First-principles data

Crystal	Symmetry	Case	Method	Remark	Result	observed
Rb2AuScI6	Fm-3m	-	r2SCAN+rVV10, averaged at 300 K	-	direction-averaged hole mass 0.60 mₑ	-
OsPS	P2$_{1}$/c, monoclinic	-	r2SCAN	-	net magnetic moment μ 0.00 μB/atom	-
AlRh(BO$_{3}$)$_{2}$	R-3, rhombohedral	temperature: 300, grain: 20, mass of: Al, mass: 102.9	Boltzmann equation in r2SCAN, with Al's mass set to 102.9	-	directionally averaged κ$_{L}$ at 300 K from the r2SCAN phonon BTE with one element's mass altered 34.85 W m-1 K-1; largest principal value of the r2SCAN BTE lattice thermal conductivity tensor at 300 K with the mass of one element artificially altered 36.63 W m-1 K-1; κ$_{lat}$ along the lowest-conductivity axis (T = 300 K, BTE, r²SCAN, mass of one atomic species changed) 31.29 W m-1 K-1; lattice thermal conductivity anisotropy κ$_{max}$/κ$_{min}$ at 300 K with one element's mass changed (BTE, r2SCAN) 1.17; mean phonon thermal conductivity of the isotopically pure crystal at 300 K from the Boltzmann transport equation in r2SCAN, with the mass of one element altered 35.09 W m-1 K-1; average phonon linewidth-to-frequency ratio at 300 K from the r2SCAN Boltzmann transport equation with the mass of one element modified 0.7 %	-
Zr$_{6}$CoSn$_{2}$	P-62m, hexagonal	-	r2SCAN	-	ħω_p (r²SCAN) 3.77 eV; r2SCAN square-wire resistivity ρ (w = 8 nm, T = 300 K) 32.5 μΩ-cm; r2SCAN electron-phonon resistivity at 77 K in the Ziman approximation 11.91 μΩ-cm; phonon-limited (1/ρ)(dρ/dT) at T = 300 K from r2SCAN 0.35 % per K; r2SCAN Drude scattering time τ at 300 K 5.4 fs; maximum-to-minimum directional resistivity ratio from the r²SCAN functional 5.38	-
Ta$_{2}$O$_{4}$(TeO$_{3}$)	C2, monoclinic	-	r2SCAN+D4	-	calculated E$_{g}$ 3.23 eV	-
SrCO3	P63mc	-	r2SCAN	-	maximum electromechanical coupling coefficient k_t² 8.9 %; d$_{33}$,max 8.0 pC/N; maximum longitudinal piezoelectric constant e$_{33}$ 0.62 C/m2; largest g$_{33}$ over all crystal orientations 131.0 mV m/N; hydrostatic piezoelectric coefficient d$_{h}$ 9.9 pC/N; maximum shear piezoelectric coefficient 5.1 pC/N	-
1T-platinum ditelluride	-	-	vdW-DF-cx	-	ΔE$_{f}$ -0.38 eV per atom	formation enthalpy -81 kJ/mol (powder, 298.15 K, calorimetry)
Ba2WO5	Pnma	-	r2SCAN	-	D$_{calc}$ 7.28 g/cm^3; E$_{compound}$ − E$_{competing}$ phases -23 meV atom⁻¹; cohesive energy E$_{c}$ 6.23 eV per atom	-
BaPt$_{2}$In$_{2}$	I4/mmm, tetragonal	-	r2SCAN, for the best-conducting or the mean polarisation	-	energy of the first plasmon for the polarisation of highest conductivity or averaged over polarisations 11.15 eV	-
TiNb$_{8}$C$_{8}$	P-31m, trigonal	wavelength: 633, thickness: 10	PBEsol, for the best-conducting or the mean polarisation	above a zero of ε1 at 0.29 eV that is too damped to count	energy of the first plasmon for the polarisation of highest conductivity or averaged over polarisations 22.31 eV	-
CuHS	P2$_{1}$, monoclinic	-	r2SCAN+D4	-	D$_{calc}$ 3.78 g/cm^3; E$_{compound}$ − E$_{competing}$ phases 34 meV atom⁻¹	-
RhSiS	P21/c	-	r2SCAN	-	average volume per atom 15.8 A^3/atom	-
SrLa4Ti4O15	P-3c1	-	r2SCAN, of the electrons alone, at long wavelengths	-	optical refractive index 2.349; birefringence Δn 0.117	-
LiMg$_{2}$HgIn$_{2}$	Pmma, orthorhombic	-	r2SCAN	-	D$_{calc}$ 6.40 g/cm^3; E$_{compound}$ − E$_{competing}$ phases 58 meV atom⁻¹; cohesive energy E$_{c}$ 1.90 eV per atom; density of states at the Fermi level 0.30 per eV per atom	-
Li$_{3}$TaS$_{4}$	Pmmm, orthorhombic	-	PBE	-	D$_{calc}$ 3.87 g/cm^3; E$_{compound}$ − E$_{competing}$ phases 120 meV atom⁻¹; cohesive energy E$_{c}$ 4.23 eV per atom; density of states at the Fermi level 0.28 per eV per atom	-
Rb$_{3}$TaO$_{4}$	Pmn2$_{1}$, orthorhombic	-	r2SCAN+rVV10	-	average volume per atom 23.8 A^3/atom	-
CaPdSb	Pnma	-	r2SCAN+rVV10	-	ω$_{p}$,max 4.68 eV; ω$_{p}$,max/ω$_{p}$,mid 1.3	-
Rb2PtBr4	P4/mmm	-	rev-vdW-DF2	-	average volume per atom 36.2 A^3/atom	-
CuZn$_{2}$GaS$_{4}$	Pmn2$_{1}$, orthorhombic	-	DD-r2SCANH with spin-orbit coupling	-	calculated E$_{g}$ 3.04 eV	-
LuAuO$_{2}$	R-3m, rhombohedral	-	HSE06	-	average volume per atom 15.8 A^3/atom	-
ScMgRuAg$_{2}$	I4mm, tetragonal	-	r2SCAN	-	average volume per atom 17.2 A^3/atom	-
Ra2SmTaO6	Fm-3m	-	r2SCAN	without LO-TO splitting	ω$_{max}$(Γ) 803 1/cm	-
KSn3SbTe5	R3m	-	r2SCAN+rVV10	-	ΔE$_{f}$ -0.41 eV per atom	-
Rb$_{3}$TaSe$_{4}$	Pnma, orthorhombic	-	r2SCAN+rVV10	-	ΔE$_{f}$ -1.35 eV per atom	-
Ta2Si2CN4	P-3m1	-	r2SCAN+rVV10	-	transparency bandwidth above the lowest plasmon energy 0.00 eV; hyperbolic bandwidth 1.52 eV; C* (CIE L*C*h) 6; CIELAB lightness 57; a* -1; CIELAB b* -6	-
CsLaCdTe3	Cmcm	-	r2SCAN+rVV10	-	ΔE$_{f}$ -1.37 eV per atom	-
KLi$_{3}$TiSe$_{4}$	P-43m, cubic	-	r2SCAN+rVV10	-	net magnetic moment μ 0.00 μB/atom	-
ZrPtSi	Pnma, orthorhombic	-	PBEsol, quasi-harmonic to first order	-	mean linear thermal expansivity at 300 K calculated with the PBEsol functional 7.8 ×10⁻⁶ K⁻¹; mean linear CTE (300–1000 K, PBEsol) 8.4 ×10⁻⁶ K⁻¹; average Grüneisen parameter at 300 K (PBEsol) 1.97; thermal pressure coefficient αK_T at 300 K (PBEsol) 4.61 MPa/K	-
platinous iodide	P2$_{1}$/c, monoclinic	-	r2SCAN+D4	-	net magnetic moment μ 0.00 μB/atom	-
Th$_{2}$SnTe	Fm-3m, cubic	-	r2SCAN+rVV10, for the best-conducting or the mean polarisation	-	energy of the first plasmon for the polarisation of highest conductivity or averaged over polarisations 14.85 eV	-
PbBi$_{2}$S$_{4}$	R-3m, rhombohedral	-	PBEsol	without LO-TO splitting	ω$_{max}$(Γ) 250 1/cm	-
MgIn$_{2}$Si$_{2}$O$_{8}$	P2$_{1}$/c, monoclinic	-	r2SCAN	-	E$_{compound}$ − E$_{competing}$ phases 31 meV atom⁻¹	-